Q: What does PBE+U give for RhFeO3 (space group Pnma)?
A: The mean atomic volume is 10 Å3/atom.

Task: estimate the GW (G₀W₀@PBE) result for CuLiClBr (space group P3m1, trigonal).
Answer: calculated bandgap energy 2.6 eV

Task: estimate the PBEsol result for a sheet of CdS (remark: without LO-TO splitting).
Answer: highest optical phonon frequency at Γ 221 cm-1

Q: What does TPSS give for zinc-blende GaP (space group F-43m)?
A: The mean atomic volume is 21 Å3/atom.
In experiments on it, the volume is 20.24 Å³/atom (diffraction).